PET-OMAD-S (machine-learned potential) gives InAlAsBi in R3m a volume per atom of 30 Å³/atom. PBE+D3(BJ)+SOC gives ordered BeTe0.25Se0.75 in No. 215 a volume per atom of 18 Å³/atom. BLYP predicts that Ge3N4 in No. 220 has a volume per atom of 12 Å³/atom. PBE+D3(BJ) gives ordered Mo0.25W0.75O2 in No. 187 a volume per atom of 12 Å³/atom. PET-OMat-S (machine-learned potential) gives Cd12S9TeSe2 in P31m a volume per atom of 28 Å³/atom. PET-OMat-S (machine-learned potential) gives ScGa3Al2N6 in Cm a volume per atom of 12 Å³/atom. DFT (PBE) predicts that Ge3Si2C3 in No. 156 has a volume per atom of 14 Å³/atom. DFT (PBE) gives Ba2ZrPbO6 in No. 123 a volume per atom of 16 Å³/atom. PBE+D3(BJ) predicts that Se in C2 (remark: doubtful: it relaxed to a cell whose proportions differ from the given one's by over 8%) has a volume per atom of 24 Å³/atom. In the lab, Se (P21/c) shows a volume of 28.47 Å³/atom (173 K, diffraction). CHGNet 0.3.0 (machine-learned potential) gives L11 CoPt in R-3m a volume per atom of 14 Å³/atom. When CoPt (P4/mmm) is measured, the volume is 13.34 Å³/atom (diffraction). rev-vdW-DF2 predicts that ordered MoS0.75Se0.5Te0.75 in No. 6 has a volume per atom of 22 Å³/atom. MACE-MPA-0 (machine-learned potential) predicts that Na2LiN3C3O3 in No. 8 has a volume per atom of 14 Å³/atom. rVV10 gives PbGeBr2I2 in No. 10 a volume per atom of 36 Å³/atom. SevenNet-0+D3(BJ) (machine-learned potential) gives LiMgH3 in No. 161 a volume per atom of 9 Å³/atom. DFT (PBEsol) predicts that Ag2CuSn in P21/m has a volume per atom of 17 Å³/atom. PET-OMAD-S (machine-learned potential) gives AgCu2AuSn2 in No. 107 a volume per atom of 18 Å³/atom. DFT (PBEsol) predicts that ordered In0.4Ga0.2Al0.4N in No. 8 has a volume per atom of 12 Å³/atom. DFT (PBEsol) predicts that beta-Ga2O3 has a volume per atom of 11 Å³/atom. As measured, Ga2O3 (C2/m) has a volume of 10.44 Å³/atom (273 K, diffraction). DFT (PBEsol) gives ordered In0.5Ga0.5As in No. 26 a volume per atom of 25 Å³/atom. rigid-ion Morse (force field) gives Ti2GeO6 in C2 (remark: doubtful) a volume per atom of 18 Å³/atom. DFT-LDA predicts that Al2GaF9 in No. 164 has a volume per atom of 12 Å³/atom. MACE-MPA-0 (machine-learned potential) gives Co3NiGeSi3 in No. 38 a volume per atom of 12 Å³/atom. CHGNet 0.3.0 (machine-learned potential) predicts that SnS in Pnma (remark: doubtful: it relaxed to a cell whose proportions differ from the given one's by over 8%) has a volume per atom of 26 Å³/atom. When it is measured, the volume is 24.31 Å³/atom (diffraction). DFT (PBEsol) predicts that Bi2O2S in No. 139 has a volume per atom of 17 Å³/atom.